Calculated properties

r²SCAN predicts that the PdMg₆ (130) surface (Cmcm) has a specific surface energy of 0.91 J/m2.

r2SCAN's bands fitted to HSE06's (with spin-orbit coupling) predicts that SnK₂O₃ (Pnma) has a SOC-included HSE06 gap of the input bands of 3.99 eV.

HSE06 gives Ti₅Sr₄BaO₁₅ (P4/mmm) a computed Eg of 3.32 eV. Measurements on Ba0.2Sr0.8TiO3 (alloy, Pm-3m) find a smallest direct gap of 3.63 eV (film, optical transmission).

HSEsol predicts that Ga4SnSb2Te (I-42m) has an E_form of -0.20 eV per atom.

r²SCAN gives Cu3RuO6 (R-3) a density ρ of 6.40 g/cm3, a decomposition energy ΔEd (compound minus competing phases) of 79 meV/atom, a crystal binding energy relative to isolated atoms of 4.26 eV per atom and a DOS at EF of 0.29 per eV per atom.

r2SCAN+U gives the CdAg₂O₄ (105) surface (I4₁/amd) (remark: may be polar) a specific surface energy of 0.72 J/m2.

B3LYP predicts that ZnMgS₂ (P-4m2) has a mean atomic volume of 22.0 A^3/atom.

r2SCAN+rVV10 gives InAgGeSe₄ (I-4) a computed Eg of 1.36 eV. In experiments on InAgGeSe4 (tetragonal), the band gap is 1.58 eV.

GW (G0W0 from r2SCAN) gives InGeSe (R-3m) (start: r²SCAN) a computed Eg of 0.79 eV.

r²SCAN gives CdAg₆Li (C2/m) a G-modulus of 26 GPa and a Young's modulus of 71 GPa.

r2SCAN+U predicts that Mn₈Ba₈O₂₁ (Pm) has a density ρ of 5.91 g/cm3 and a decomposition energy ΔEd (compound minus competing phases) of -1 meV/atom.

r2SCAN+rVV10 gives Ga₂Co₅Fe (P4/mmm) a net magnetization of 1.35 Bohr magnetons per atom.

r2SCAN+U gives rhodonite (MnSiO₃) an E_form of -2.71 eV per atom. As measured, MnSiO3 (P-1) has a formation enthalpy of -2.738 eV/atom (298 K, crystalline).

r²SCAN gives InY₄Se₃ (I4/mmm) a density ρ of 5.74 g/cm3, a decomposition energy ΔEd (compound minus competing phases) of -4 meV/atom, a crystal binding energy relative to isolated atoms of 5.00 eV per atom and a DOS at EF of 0.25 per eV per atom.

r²SCAN predicts that NiSi₃P₄ (I-42m) has an E_form of -0.30 eV per atom.

r2SCAN+rVV10 gives Ga₂ZnTeS₃ (P2/m) a mean atomic volume of 22.5 A^3/atom.

r²SCAN predicts that the Al₁₀Tc₂Th (021) surface (Cmcm) has a specific surface energy of 1.60 J/m2.

r²SCAN predicts that half-Heusler ZnLiAs has a bulk modulus B0 of 61 GPa.

r²SCAN gives Sn₆Fe₆Lu (P6/mmm) a bulk modulus B0 of 105 GPa.

Meep, on r2SCAN+U with the gap of HSE06 gives MoVFeO₇ (P-1) a wire-grid polarisation extinction ratio for 365 nm light of 0.2 dB and a transmittance of the wire-grid polariser at a wavelength of 365 nm of 96 %.

r²SCAN gives SnZrTe (P4/nmm) a density ρ of 7.60 g/cm3, a decomposition energy ΔEd (compound minus competing phases) of -31 meV/atom, a crystal binding energy relative to isolated atoms of 4.50 eV per atom and a DOS at EF of 0.22 per eV per atom. Experimentally, it has a density of 7.826 g/cm³ (tetragonal, calculated from X-ray cell).

r2SCAN, of the electrons alone, at long wavelengths gives BaO₂ (Pa-3) an optical birefringence of 0.000 and a refractive index of 1.801. In the lab, BaO2 (I4/mmm) shows a refractive index of 1.85 (at 589 nm, greatest principal value).

Boltzmann equation in PBEsol predicts that langasite-type NbGa₃Ba₃Si₂O₁₄ (temperature: 300) has an isotropic average of κph at room temperature from the Peierls-Boltzmann equation at the PBEsol level of 2.30 W m-1 K-1, a lattice thermal conductivity along the least conductive direction at room temperature (BTE, PBEsol) of 1.96 W m-1 K-1, a PBEsol-BTE phonon thermal conductivity anisotropy factor (maximum/minimum) at room temperature of 1.52, a mean frequency-normalised phonon broadening at room temperature from Boltzmann transport with the PBEsol functional of 3.01 % and a relative contribution of phonon coherences to the lattice thermal conductivity at room temperature (BTE, PBEsol) of 17.93 %.

r2SCAN+rVV10 gives AlIn₃Sb₄ (I-42m) a r2SCAN-BTE κl ∥ a at room temperature of 12.10 W m-1 K-1, a κph(300 K) parallel to b from the Peierls–Boltzmann equation at the r²SCAN level of 12.10 W m-1 K-1, a lattice thermal conductivity along the c axis at room temperature (BTE, r2SCAN) of 10.70 W m-1 K-1, a phonon MFP at 50% of cumulative κL at room temperature from the Boltzmann transport equation with r2SCAN of 312.9 nm, a lattice contribution to the thermal conductivity at room temperature (directional average, single isotope per element, r2SCAN + BTE) of 11.69 W m-1 K-1 and a four-phonon contribution to the total scattering rate of heat-carrying phonons at room temperature (BTE, r2SCAN) of 19.2 %.